Q: What does HSE06@PBE give for WSeTe in P6_3mc, hexagonal?
A: The computed Eg is 1.06 eV.

Experimentally, PdTe2 (P-3m1) at ambient pressure has a band gap of 0 eV (a metal, no gap).
Task: estimate the MS2 result for palladium ditelluride in Pa-3, cubic (1 GPa).
Answer: computed Eg 0.00 eV

Task: estimate the DFT (r2SCAN) result for Cd2AsCl in P3m1, trigonal ((0001) plane strained biaxially by +2.4%, remaining dimensions unchanged).
Answer: computed Eg 0.00 eV

Q: What does HSEsol give for ruthenium(VIII) oxide in C2/c, monoclinic (under biaxial strain of +1.5% in the (100) plane)?
A: The computed Eg is 3.51 eV.

Measurements on TiO2 (I41/amd) find a band gap of 3.23 eV (anatase).
Q: What does hybrid DFT (HSE06) give for anatase TiO2 in I41/amd?
A: The computed Eg is 3.52 eV.

Q: What does hybrid DFT (HSE06) give for SnPbSTe in Amm2, orthorhombic?
A: The computed Eg is 0.80 eV.

In the lab, PbO (P4/nmm) shows a band gap of 1.9 eV (tetragonal alpha-PbO, optical measurement).
Q: What does r2SCAN+rVV10 give for alpha-lead monoxide in P4/nmm, tetragonal?
A: The computed Eg is 1.57 eV.

Task: estimate the PBE0+D3(BJ) result for GaAl2In2Y3N8 in Cm, monoclinic.
Answer: computed Eg 3.04 eV

Task: estimate the DFT (r2SCAN) result for cubic perovskite lithium barium hydride.
Answer: computed Eg 2.90 eV

Task: estimate the DFT (PBEsol) result for Nb2MoVO8 in Pm (+1% uniaxial strain along [100]).
Answer: computed Eg 0.00 eV

Q: What does DFT (PBE) give for Pb2SnTiO6 in Fm-3m?
A: The computed Eg is 2.56 eV.

Q: What does hybrid DFT (HSE06) give for W2NiLi2O8 in P-1, triclinic (under biaxial strain of -1.5% in the (010) plane)?
A: The computed Eg is 4.04 eV.

As measured, GaSb (P63mc) has a band gap of 0.84 eV (nanostructure, monochromated valence EELS onset).
Q: What does DFT (PBEsol) give for wurtzite GaSb in P63mc (remark: doubtful: the gap is so narrow that the bands may be crossed or inverted)?
A: The computed Eg is 0.02 eV.

Q: What does PBE0@PBE give for Al2Ga3InP6 in P-4m2, tetragonal ((110) plane strained biaxially by -3%, remaining dimensions unchanged)?
A: The computed Eg is 2.51 eV.

Task: estimate the hybrid DFT (HSE06) result for AlScLa2Se6 in P4/mmm, tetragonal.
Answer: computed Eg 0.96 eV

Q: What does HSEsol give for TiFe2BaO6 in R3, rhombohedral (+2% uniaxial deformation along [0001])?
A: The computed Eg is 2.92 eV.

Task: estimate the DFT (r2SCAN) result for Sn4PbS5 in I4/mmm, tetragonal.
Answer: computed Eg 0.00 eV

Q: What does DFT (PBE) give for LuLa3O6 in Cm, monoclinic?
A: The computed Eg is 3.91 eV.

Q: What does PBE0@PBE give for CaHI in P63/mmc?
A: The computed Eg is 4.38 eV.

Q: What does DFT (PBE) give for AlCdZr4C2 in P-6m2, hexagonal (under biaxial strain of +0.75% in the (0001) plane)?
A: The computed Eg is 0.00 eV.

Q: What does DFT (r2SCAN) give for Al3P2As in P3m1?
A: The computed Eg is 1.71 eV.

Task: estimate the DFT (PBEsol) result for NbHfBa2O6 in P4/mmm, tetragonal (+2.25% shear, axes [001] and [110]).
Answer: computed Eg 0.00 eV

Task: estimate the PBE+D3(BJ) result for GeSi5C6 in P31m, trigonal.
Answer: computed Eg 2.39 eV

In experiments on Cd0.25Zn0.75S (alloy, P63mc), the band gap is 3.2 eV (film, optical absorption).
Q: What does DFT (PBE) give for Zn3CdS4 in P3m1, trigonal (under biaxial strain of +1% in the (0001) plane)?
A: The computed Eg is 1.65 eV.

Experimentally, In0.5Ga0.5N (alloy, wurtzite, P63mc) has a band gap of 1.75 eV (film, 295 K, optical absorption).
Task: estimate the DFT (PBE) result for GaInN2 in P3m1, trigonal (under biaxial strain of +1.5% in the (11-20) plane) (remark: doubtful: the gap is so narrow that the bands may be crossed or inverted).
Answer: computed Eg 0.03 eV

Task: estimate the revPBE result for LaBiSc2O6 in P-3m1.
Answer: computed Eg 1.53 eV

Task: estimate the r2SCAN+rVV10 result for In2GaN3 in P3m1, trigonal.
Answer: computed Eg 0.21 eV

Task: estimate the DFT (PBEsol) result for Al4PtCoCu2 in Cmmm, orthorhombic (under biaxial strain of +1% in the (100) plane).
Answer: computed Eg 0.00 eV

Q: What does DFT (PBEsol) give for a sheet of SbVC2 (+2.4% biaxial strain in its plane)?
A: The computed Eg is 0.55 eV.

Task: estimate the HSE06@PBE result for tungsten difluoride dioxide in Pmc2_1, orthorhombic ((100) plane strained biaxially by +2%, remaining dimensions unchanged).
Answer: computed Eg 4.07 eV

Q: What does TPSS give for GeSi3 in P3m1, trigonal (1 GPa)?
A: The computed Eg is 0.41 eV.

Q: What does vdW-DF-C09 give for GeSnSi4N8 in P1 (+2.4% uniaxial strain along [100])?
A: The computed Eg is 2.80 eV.